Task: estimate the PET-OMat-S (machine-learned potential) result for the La-Hf-Au-Ga compound LaHfAu2Ga2 (No. 187).
Answer: volume 21.2 Å³ per atom

Q: What does GGA-PBEsol give for La3LuP3Sb3Y2 (No. 8)?
A: The volume is 27.1 Å³ per atom.

Task: estimate the HISS result for MgCoSb (F-43m).
Answer: volume 17.5 Å³ per atom

Q: What does AM05 give for LaTiN2 (lanthanum titanium nitride) (No. 166)?
A: The volume is 12.6 Å³ per atom.

Q: What does GGA-PBEsol give for the Ni-In compound Ni2In3 (No. 164)?
A: The volume is 17.3 Å³ per atom.
In the lab, it shows a volume of 17.65 Å³/atom (diffraction).

Q: What does r²SCAN give for the Sc-Pt-Ga compound ScPtGa (No. 194)?
A: The volume is 17.0 Å³ per atom.

Task: estimate the WC result for Ba3Cu2O5S2Sc2 (No. 139).
Answer: volume 16.3 Å³ per atom

Q: What does HISS+SOC give for MgZn3Se4 (magnesium zinc selenide) (No. 215)?
A: The volume is 23.5 Å³ per atom.

Task: estimate the HSE result for the Pt-Ni compound PtNi3 (No. 166) (remark: doubtful).
Answer: volume 12.6 Å³ per atom

Task: estimate the r²SCAN result for NaAg4Br5 (sodium silver bromide) (No. 139).
Answer: volume 24.5 Å³ per atom

Q: What does GGA-PBEsol give for C8Si7Sn (No. 115)?
A: The volume is 10.9 Å³ per atom.

Q: What does GFN1-xTB (tight binding) give for GaAl2PAs2 (I-4m2)?
A: The volume is 22.2 Å³ per atom.